Calculated properties

We ran r2SCAN on HfMoGe in Pnma (remark: without LO-TO splitting) and found that its top zone-centre optical mode is 309 1/cm.

We ran PET-OMat-S+D3(BJ) (machine-learned potential) on N9 Sb1 in R$\bar{3}$, #148 (remark: without LO-TO splitting) and found that its top zone-centre optical mode is 2259 1/cm.

When orthorhombic LaGaO$_3$ ([001]–[010] shear strain: +3%) is calculated with PBEsol (remark: without LO-TO splitting), the top zone-centre optical mode is 682 1/cm.

When CH$_5$NO$_2$ in Pc, #7 (under an applied pressure of 2 GPa) is calculated with PET-MAD-S 1.6+D3(BJ) (machine-learned potential) (remark: without LO-TO splitting), the top zone-centre optical mode is 3282 1/cm.

We ran r2SCAN on L12 Ni$_3$Sn in Pm$\bar{3}$m, #221 (remark: without LO-TO splitting) and found that its top zone-centre optical mode is 261 1/cm.

When PtAu5 in Cmmm (-3.6% biaxial strain in the (100) plane) is calculated with EAM (force field) (remark: without LO-TO splitting), the top zone-centre optical mode is 146 1/cm.

We ran MACE-MPA-0 (machine-learned potential) on CdZn$_8$ intermetallic in I4/mmm, #139 (remark: without LO-TO splitting) and found that its top zone-centre optical mode is 142 1/cm.

We ran PET-OMat-S (machine-learned potential) on PdCuZn4 in C2/m (remark: without LO-TO splitting) and found that its top zone-centre optical mode is 207 1/cm.

We ran MACE-MPA-0 (machine-learned potential) on the lithium tantalum bismuth oxide Li$_2$TaBiO$_6$ in R3, #146 (remark: without LO-TO splitting) and found that its top zone-centre optical mode is 736 1/cm.

When ZrO2 in P42/nmc (at 5 GPa) is calculated with r2SCAN (remark: without LO-TO splitting), the top zone-centre optical mode is 672 1/cm. When ZrO2 (tetragonal, P42/nmc) at ambient pressure is measured, the highest zone-centre phonon is 648 cm⁻¹ (powder, Raman spectroscopy).

We ran r2SCAN on Al1 As1 Ga3 N3 in P3m1, #156 ([1$\bar{1}$00]–[11$\bar{2}$0] shear strain: +2.4%) (remark: without LO-TO splitting) and found that its top zone-centre optical mode is 648 1/cm.

When TiPtAg intermetallic in I4mm, #107 (cell parameters taken from TiNiAg) is calculated with PET-OMat-S (machine-learned potential) (remark: without LO-TO splitting), the top zone-centre optical mode is 267 1/cm.